## (001)-oriented ScRuSn surface (No. 139), sites: 1
RPA, on RPBE's structures results
adsorption energy of H in the RPA: 0.34 eV
adsorption energy of CO in the RPA: -0.53 eV
adsorption energy of H less that of CO in the RPA: 0.86 eV

## Mn3V2O8 (Cmce), (130) surface
r2SCAN+U results
surface energy: 0.73 J/m2

## perovskite BaZrS3, neutral S vacancy (V_S), S-rich conditions
r²SCAN results
formation energy: 3.13 eV

## Ga4SnSb2Te (No. 82)
a search for surface states (r2SCAN+rVV10) results
remark: may differ on a face or cut of like energy; a narrow gap among heavy atoms, without spin-orbit coupling
theoretical semilocal surface band gap: 0.36 eV

## AgHgS (No. 12)
DD-r2SCANH with spin-orbit coupling results
excess of the least direct gap over the band gap by DD-r2SCANH: 0.17 eV

## Na2NbI6 (No. 148)
HSE06 results
theoretical least direct gap: 1.14 eV

## ScSbS3 (No. 160)
optB86b-vdW results
formation energy: -1.12 eV/atom

## (221)-oriented TaNb6In surface (No. 200)
r²SCAN results
work function: 3.81 eV

## Gd3ZrO (No. 221)
r²SCAN results
elongation of the equilibrium shape: 1
flatness of the equilibrium shape: 1
share of the equilibrium shape on its main form of face: 48 %
mean surface energy of the equilibrium shape: 1.121 J/m²
formation energy of a 5 nm particle: -0.908 eV per atom
sphericity of the equilibrium shape: 0.94

## (001)-oriented TaNb2B4 surface (No. 71)
PBEsol results
surface energy: 3.32 J/m2

## ordered Hf0.125Ti0.875N (No. 225)
r2SCAN+rVV10 results
density: 6.68 g/cm³
energy above competing phases: 19 meV/atom
cohesive energy: 6.97 eV/atom
states at Fermi level: 0.43 per eV per atom

## Lu2Re3Si5 (No. 128)
r²SCAN results
volume: 16.1 Å³/atom

## Ga4SnO8 (No. 12), neutral O vacancy (V_O)
HSE06 results
change of the net moment by a vacancy: 0.00 μB

## GaSiTe (No. 166)
DD-r2SCANH with spin-orbit coupling results
theoretical band gap: 1.20 eV

## Na3SiO3(NH2) (No. 2)
r²SCAN results
density: 2.50 g/cm³
energy above competing phases: 5 meV/atom
cohesive energy: 4.30 eV/atom

## (10-12)-oriented Ho5Tl4 surface (No. 193)
r²SCAN results
remark: perhaps lowered by a distortion
surface energy: 1.01 J/m2

## (0001)-oriented Y6WO12 surface (No. 148), atoms: as cut
r2SCAN+rVV10 results
semilocal ionisation energy: 6.70 eV
semilocal electron affinity: 3.24 eV

## PbTi2O5 (No. 59)
r2SCAN+U results
remark: the crystal is unstable
energy to give off O2: 3.88 eV per molecule

## Cu2TiSe3 (C2/m)
r2SCAN+rVV10 results
density: 5.97 g/cm³
energy above competing phases: -11 meV/atom
cohesive energy: 4.31 eV/atom

## La3V2N6 (No. 139)
r²SCAN results
net magnetic moment: 0.00 μB/atom

## Y3WO7 (No. 20)
HSE06 with spin-orbit coupling where it matters, at 300 K results
remark: without spin-orbit coupling
density-of-states mass of the electrons in HSE06: 0.65 mₑ

## B2 ScAg
RPA on RPBE's orbitals, for r2SCAN's lowest face results
surface energy by the RPA: 1.42 J/m²

## (102)-oriented ordered Mg0.5Cd0.5O surface (No. 122)
r²SCAN results
surface energy: 1.22 J/m2

## MgZn2O3 (Cmc21)
G0W0 with spin-orbit coupling results
theoretical band gap: 4.13 eV
measured: MgZn2O3 (alloy, P63mc): band gap 3.99 eV (film, optical transmission)